Crystal & Space group & System & Method & Remark & Electron affinity [eV] & lab value \\
\hline
rhombohedral silver bifluoride & #166 & (11$\bar{2}$0) face, film 3.7 angstroms in thickness & HSE06@PBE & - & 3.49 & - \\
InGaS2 & - & sheet & DFT-HSE06 & doubtful & 4.07 & - \\
θ-Al2O3 & C2/m & (100) surface, 22.9 Å film & PBE+D3(BJ) & - & 2.54 & Al2O3 (amorphous): electron affinity 3 eV \\
BaZnAsF & P4/nmm & (100) surface, 8.4 Å film & DFT-PBE & - & 2.56 & - \\
trigonal Ga$_2$TeSe & #156 & two-dimensional crystal, N = 2 layers & PBE+D3(BJ) & doubtful & 4.50 & - \\
chalcopyrite magnesium germanium phosphide & - & (110) face, film 4.1 angstroms in thickness & DFT-PBE & - & 4.27 & - \\
trigonal BaCd$_2$P$_2$ & #164 & (11$\bar{2}$0) face, film 4.5 angstroms in thickness & HSE06@PBE & - & 2.68 & - \\
zinc oxide & - & slab cut parallel to the (110) plane, ca. 10 Å thick, outermost zinc exchanged for cadmium & DFT-PBE & - & 4.91 & - \\
cubic potassium hydride & #225 & (110) face, film 15.9 angstroms in thickness & rev-vdW-DF2 & - & 1.35 & - \\
tetragonal gamma-lithium aluminate & - & (001) face, film 9.4 angstroms in thickness & HSE06@PBE & - & 2.15 & - \\
Ge2Si3 & C2/m & (001) surface, 10.6 Å film, hydrogen-capped & DFT (LDA) & - & 3.53 & - \\
ε-indium sulfide & - & (0001) face, film 11.7 angstroms in thickness & HSE06+D3(BJ) & - & 5.69 & - \\
tetragonal lithium magnesium nitride & #131 & (101) face, film 8.6 angstroms in thickness & HSE06@PBE & - & 1.89 & - \\
trigonal Si$_3$GeSn$_2$ & #156 & (11$\bar{2}$0) face, 8.4 Å slab, dangling bonds saturated with H & DFT-PBE & - & 3.50 & - \\
GaAlN2 & P3m1 & (11-20) surface, 4.8 Å film & DFT (LDA) & - & 4.28 & - \\
CuPt-ordered InGaP$_2$ & #160 & (11$\bar{2}$0) face, film 8.1 angstroms in thickness & PBEsol+D3(BJ) & - & 4.01 & - \\
monoclinic BiSbSe$_2$Te & #12 & two-dimensional crystal, 1L nanosheet & vdW-DF-cx & - & 4.77 & - \\
BiSb5Se3Te6 & Cm & sheet, 2 layers & revPBE+D3(BJ) & - & 4.26 & - \\
α-germanium selenide & #62 & two-dimensional crystal, N = 2 layers & HSE06@PBE & - & 3.30 & GeSe (Pnma): electron affinity 4.27 eV (ionisation energy less the band gap) \\
alpha-tin monoxide & - & two-dimensional crystal, 1L nanosheet & DFT (LDA) & - & 2.47 & SnO (P4/nmm): electron affinity 3.8 eV (printed film about 4 nm thick, UPS) \\
MgZn2O3 & Imm2 & (010) surface, 9.8 Å film & DFT-PBE & - & 4.40 & - \\
tetragonal CdZnTe$_2$ & #122 & (110) face, film 4.4 angstroms in thickness & DFT-HSE06 & - & 2.88 & - \\
In2PBr & Pmn21 & sheet, 2 layers & PBE+rVV10L & - & 5.29 & - \\
brookite titanium dioxide & - & (010) face, film 4.6 angstroms in thickness & PBE+U & - & 4.24 & TiO2 (phase not stated): electron affinity 4.1 eV (from conduction band minimum versus vacuum) \\